First-principles data

DFT-PBE predicts that the neutral point defect V_Ni (11-fold site) in dinickel phosphide (#157) (27-atom cell, P-rich) has a formation energy of -0.2 eV. DFT-PBE predicts that a neutral O vacancy (site 2 of 6) in GaAlO3 (P1) (30-atom cell) has an average outward relaxation of the first-neighbor shell around the defect of -0.028 angstrom and a maximum change in position of a host atom of 0.146 angstrom. In the lab, AlAs (F-43m) shows a volume of 22.67 Å³/atom (diffraction). DFT (LDA) predicts that wurtzite AlAs (P63mc) has a cell volume per atom of 22 A^3/atom. DFT-PBEsol predicts that a (001)-oriented rutile vanadium(IV) oxide surface (#136) (5.6 Å film) has a surface energy σ of 1.2 J/m2.